First-principles data

lithium hafnate [C2/c] by r2SCAN -> atomic volume 9.9 Å^3/atom
Sr3Er2Ru12O36 [R-3m] by r2SCAN -> atomic volume 13.2 Å^3/atom
CuGaMo2O8 [P2/c] by r2SCAN -> atomic volume 10.6 Å^3/atom
szomolnokite (FeSO4·H2O) by r2SCAN+U -> atomic volume 10.2 Å^3/atom; vs measured: volume 10.10 Å³/atom (113 K, diffraction)
Cu4(SO4)Se [P4/n] by r2SCAN+rVV10 -> atomic volume 13.5 Å^3/atom
MnCo2As [P4/nmm] by r2SCAN -> atomic volume 13.2 Å^3/atom
Cr2Mn [P-3m1] by r2SCAN+rVV10 -> atomic volume 13.6 Å^3/atom
Ti2ReO6 [P42/mnm] by r2SCAN -> atomic volume 10.6 Å^3/atom